First-principles data

| compound | symmetry | case | experiment | functional | remark | result |
|---|---|---|---|---|---|---|
| hexagonal Sc3In | - | - | - | PBEsol | doubtful | resistivity ρ at 300 K 112.7 μΩ-cm |
| BaPtGe3 | Fmm2 | - | - | LDA | - | density of states within about 0.4 eV of the Fermi energy 0.332 states/eV per atom |
| LaIr2B2 | Fddd, No. 70 | - | - | PBEsol | - | enthalpy of formation -0.74 eV atom⁻¹ |
| A15 Ti3Pd | - | - | - | HISS | - | density of states within about 0.4 eV of the Fermi energy 0.805 states/eV per atom; maximum zone-centre phonon frequency ω_max of the modelled cell 293.5 cm^-1 |
| Sc3Co6ZnIn2 | C2/m | - | - | PET-OMat-S (machine-learned potential) | - | enthalpy of formation -0.19 eV atom⁻¹ |
| Ag3VTe4 | P-43m | - | - | PET-OMAD-S+D3(BJ) (machine-learned potential) | - | Hill-averaged shear modulus G_H 10.29 GPa; modulus of elasticity (Hill average) 27.05 GPa; stiffness matrix element C11 41.53 GPa; stiffness matrix element C12 15.77 GPa; stiffness matrix element C44 8.84 GPa; Poisson's ratio from the Hill-averaged bulk and shear moduli 0.315 |
| Pb4MgSe2Te3 | R3m | - | - | PBEsol | - | harmonic average of the effective mass of holes over crystal directions 0.135 m0 |
| Ba2HfZrN4 | I-4, No. 82 | - | - | r2SCAN | - | softest optical mode frequency at q = 0 (negative if unstable) 92.22 cm^-1; average ε_∞ 6.047; long-wavelength refractive index n_∞ averaged over polarisation directions 2.459; birefringence n_∥ − n_⊥ relative to the optic axis -0.115 |
| In4AlP4Sb | Imm2, No. 44 | - | - | r2SCAN | - | calculated bandgap 0.69 eV |
| ordered Mg0.25Cd0.75S | P3m1, No. 156 | +1.5% uniaxial strain along [0001] | - | PBEsol+D3(BJ) | - | calculated E_g^dir 1.612 eV |
| Cd2OTe | I-42d, No. 122 | +3% biaxial strain in the (001) plane | - | rMGGAC | - | calculated bandgap 0.57 eV |
| LiHgBiF6 | P3, No. 143 | +0.5% uniaxial strain along [0001] | - | HISS | - | calculated E_g^dir 6.304 eV |
| Ag3AsSe4 | P-43m, No. 215 | - | - | BLYP | - | longitudinal wave velocity of the polycrystalline aggregate 3.104 km/s; transverse elastic wave velocity in the polycrystal 1.266 km/s; θ_D^el 137.8 K |
| ordered In0.5Ga0.5I3 | C2, No. 5 | - | - | PET-MAD-S 1.6+D3(BJ) (machine-learned potential) | - | compression modulus 15 GPa |
| BSi2As | I-42d, No. 122 | +0.75% biaxial strain in the (001) plane | - | r2SCAN | without LO-TO splitting | highest-frequency Γ mode without LO–TO splitting 745 cm^-1 |
| Ga3Al2As4Sb | R3m, No. 160 | - | - | PET-OMAD-S (machine-learned potential) | - | softest optical mode frequency at q = 0 (negative if unstable) 37.10 cm^-1 |
| ZrNbGa | I4/mmm | - | - | r2SCAN | - | density of states within about 0.4 eV of the Fermi energy 0.743 states/eV per atom |
| AlIn2As3 | P6322, No. 182 | - | - | HISS | - | density of states within about 0.4 eV of the Fermi energy 0.286 states/eV per atom; Hill-averaged shear modulus G_H 20.93 GPa; modulus of elasticity (Hill average) 57.93 GPa; maximum zone-centre phonon frequency ω_max of the modelled cell 220.5 cm^-1; enthalpy of mixing ΔH_mix from the P63/mmc end members AlAs and InAs 65.90 meV/atom; Poisson's ratio from the Hill-averaged bulk and shear moduli 0.384 |
| Ba2LuPO6 | Fm-3m | - | - | r2SCAN | - | low-frequency dielectric constant 20.2 |
| Ga4Te3Se | P3m1 | at 3 GPa | - | r2SCAN+D3(BJ) | - | a 3.923 Å; c-axis length 15.96 Å; crystallographic density D_x 5.783 g cm⁻³; average nearest-neighbor distance ⟨d_NN⟩ 2.487 Å; minimum distance from Te to its nearest neighbors 2.608 Å; longest Te bond length in the first coordination shell 2.611 Å |
| HfTiSn2C4 | P3m1, No. 156 | - | - | TASK | - | calculated E_g^dir 1.904 eV |
| Pt3Au2 | R-3m, No. 166 | +3% shear strain between [11-20] and [0001] | - | r2SCAN | - | softest optical mode frequency at q = 0 (negative if unstable) 26.38 cm^-1 |
| ZrPtGe | F-43m, No. 216 | - | ZrPtGe (Pnma): volume 16.91 Å³/atom (295 K, diffraction) | r2SCAN | - | V/N 19.6 Å³/atom |
| SrLa2Se2F4 | I4/mmm, No. 139 | on the lattice of SrLa2S2F4 | - | PBEsol | without LO-TO splitting | highest-frequency Γ mode without LO–TO splitting 396 cm^-1 |